InSnSr (space group P6$_3$mc)
functional: PBEsol
remark: without LO-TO splitting
highest Γ-point phonon frequency: 145 cm⁻¹

Ba$_2$SiSnZn$_2$ (space group P$\bar{6}$m2)
functional: LDA
E$_f$: -0.5 eV per atom

GaPdRuZn (space group Pmmm)
functional: TPSS
DOS within ~0.2 eV of E$_F$: 0.382 states/eV per atom
Fermi velocity averaged over the Fermi surface: 5.101 10⁵ m/s

BeCdSeTe (space group Pmm2), +1% uniaxial strain along [001]
functional: PBEsol
lowest zone-centre optic mode frequency (negative when imaginary): 64.24 cm⁻¹

K$_2$LiNaTe$_4$Zn$_2$ (space group C222)
functional: r2SCAN
volume: 30 Å^3/atom

inverse perovskite InNTi$_3$
functional: PET-OMat-S (machine-learned potential)
remark: without LO-TO splitting
highest Γ-point phonon frequency: 564 cm⁻¹

CdMg$_2$Ti (space group P4/mmm)
functional: LDA
remark: not the ground state; doubtful
E$_f$: 0.0 eV per atom

Rb5NaO2Te (space group P4/mmm)
functional: SevenNet-l3i5 (machine-learned potential)
bulk elastic modulus: 16 GPa

InPO4 (space group I41/amd)
functional: PBEsol
bulk elastic modulus: 150 GPa
experiment: InPO4 (Cmcm): bulk modulus 97 GPa (powder, synchrotron XRD in a diamond anvil cell)

Mg$_4$PbSe$_5$ (space group Imm2)
functional: PET-OMat-S+D3(BJ) (machine-learned potential)
volume: 28 Å^3/atom

CuAsTe (space group P-3m1)
functional: HSE06
E$_f$: 0.0 eV per atom

S$_4$TaTl$_3$ (space group I$\bar{4}$3m)
functional: LDA
E$_f$: -0.7 eV per atom

delta′-NNb (space group P6$_3$/mmc), -0.75% uniaxial strain along [1-100]
functional: CHGNet 0.3.0 (machine-learned potential)
lowest zone-centre optic mode frequency (negative when imaginary): 96.33 cm⁻¹

Bi$_2$O$_6$W (space group Aea2)
functional: DD-PBE0+SOC
calculated band gap E$_g$: 3.5 eV

Ca$_2$GaInP$_2$ (space group P4mm), at 3 GPa
functional: LDA
volume: 22 Å^3/atom

AgCsMgS$_2$ (space group Cmme)
functional: HSE06
E$_f$: -1.1 eV per atom

Cd2SnSiAs4 (space group I-4)
functional: PBEsol
remark: doubtful: the gap is so narrow that the bands may be crossed or inverted
calculated band gap E$_g$: 0.1 eV

CaCr$_4$MnSe$_8$ (space group F$\bar{4}$3m), +1% uniaxial strain along [111]
functional: WC
calculated band gap E$_g$: 0.5 eV

LuInW2O8 (space group P-3m1)
functional: PET-MAD-S 1.6 (machine-learned potential)
remark: without LO-TO splitting
highest Γ-point phonon frequency: 965 cm⁻¹

MgSeTe$_4$Zn$_4$ (space group R3m)
functional: DD-RSH-CAM
calculated band gap E$_g$: 2.1 eV

B11 CuTi, +1.2% biaxial strain in the (100) plane
functional: HSE06
DOS within ~0.2 eV of E$_F$: 0.455 states/eV per atom
Fermi velocity averaged over the Fermi surface: 4.710 10⁵ m/s
elastic strain energy: 2.420 meV/atom
mean in-plane stress σ$_∥$ (positive = tensile): 2.216 GPa

IrNi3 (space group Pm-3m)
functional: HSE06
DOS within ~0.2 eV of E$_F$: 0.805 states/eV per atom

Ag$_2$AsO$_6$Ta (space group P$\bar{1}$)
functional: TASK
remark: doubtful
hole eff. mass (directional harmonic avg.): 2.996 mₑ

Ag3VTe4 (space group P-43m), +2% biaxial strain in the (110) plane
functional: PBEsol
elastic strain energy: 2.470 meV/atom
mean in-plane stress σ$_∥$ (positive = tensile): 0.640 GPa

BeTe$_3$Zn$_2$ (space group P3m1), at 1 GPa
functional: r2SCAN
static k value: 10

wurtzite-derived Mg$_2$N$_3$P, +2% biaxial strain in the (100) plane
functional: PBEsol
static k value: 10

S$_3$SeZr$_2$ (space group Pm)
functional: optB88-vdW
calculated smallest valence-to-conduction band gap at the same k-point: 0.914 eV

GeLaZn (space group P6/mmm)
functional: r2SCAN
E$_f$: -0.6 eV per atom

Lu2O2Se (space group P-3m1)
functional: PET-MAD-S 1.6 (machine-learned potential)
mean phonon thermal conductivity κ$_{ph}$ at a temperature of 300 K: 14.08 W/(m·K)
lattice contribution to the thermal conductivity normal to the c axis at room temperature: 16.21 W/(m·K)
lattice thermal conductivity parallel to c (300 K): 9.821 W/(m·K)
lattice thermal conductivity (κ$_{xx}$ + κ$_{yy}$ + κ$_{zz}$)/3 at room temperature with one isotope per element: 14.57 W/(m·K)

γ′-Ni3Al (space group Pm-3m), +2% uniaxial strain along [001]
functional: WC
DOS within ~0.2 eV of E$_F$: 1.090 states/eV per atom
Fermi velocity averaged over the Fermi surface: 2.152 10⁵ m/s
spin polarization ratio near the Fermi energy: -17.55 %
largest on-site spin moment: 0.144 μ_B
experiment: unstrained Ni3Al (cubic Cu3Au type (L1_2), Pm-3m): ordered moment 0.075 μB (for Ni, magnetisation)

Au$_2$CdZr$_3$ (space group P4/mmm)
functional: HSE06
volume: 20 Å^3/atom

CdKNaTe$_2$ (space group I$\bar{4}$m2)
functional: HSE06
conduction-band effective mass: 0.18 mₑ